Simulation summary

## AlS, nanosheet, at the lattice parameters of GaS
optB88-vdW results
electron affinity χ: 3.98 eV

## rock-salt TiN, at p = 9 GPa
PBE results
DOS at E_F: 0.413 states/eV per atom
average band velocity magnitude at E_F: 7.248 10⁵ m/s

## Sr2ZrSnO6 in I4/m, tetragonal
r2SCAN results
E_f: -3.09 eV atom⁻¹

## CO2 in P3221, trigonal
PBEsol results
bulk modulus K: 196 GPa
measured: CO2 (I, Pa-3): bulk modulus 6 GPa (high-pressure phase, zero-pressure value)

## LiPdAl2 in Fm-3m, cubic, at p = 5 GPa
PBEsol results
elastic modulus C44: 112.8 GPa
Poisson's ratio (Hill): 0.285
speed of sound (longitudinal, polycrystalline): 6.585 km/s
transverse wave speed c_T in a polycrystalline solid: 3.610 km/s
θ_D^el: 504.9 K

## RbCOF3 in P21/c
PBE+D3(BJ) results
computed energy gap: 6.40 eV

## InGaAsP in I212121, orthorhombic
SevenNet-l3i5 (machine-learned potential) results
atomic volume: 25.1 Å³/atom

## alpha-Zr in P63/mmc, hexagonal
EAM (force field) results
atomic volume: 23.2 Å³/atom
measured: volume 23.28 Å³/atom (diffraction)

## In2Ge2O5 in P-3m1, trigonal, at the lattice parameters of Lu2Ge2O5
HSE06@PBE results
computed energy gap: 1.07 eV

## HfVO4 in Cm
PET-OMat-S (machine-learned potential) results
lowest ω_opt(Γ) (< 0 if imaginary): 99.35 cm⁻¹

## WSe3 in P4/ncc, tetragonal, under biaxial strain of -3% in the (001) plane
PBE+D3(BJ) results
length of lattice vector a: 6.016 Å
unit-cell parameter c: 12.10 Å
crystal density: 6.380 g/cm³
mean nearest-neighbor separation: 2.338 Å
distance from tungsten to the closest atom in its first coordination shell: 2.252 Å
longest center-to-vertex distance in the W coordination polyhedron: 2.425 Å

## GeSi2O6 in C2, monoclinic, uniaxially strained by +2.4% along [001], zero transverse strain
HSE06@PBE results
computed minimum direct band gap: 6.810 eV